First-principles data

In experiments on CrO2H (Pmn21), the bulk modulus is 191 GPa (300 K, synchrotron X-ray diffraction to 6.2 GPa).
Q: What does r²SCAN give for chromium oxyhydroxide (Pnnm)?
A: The bulk modulus K is 225 GPa.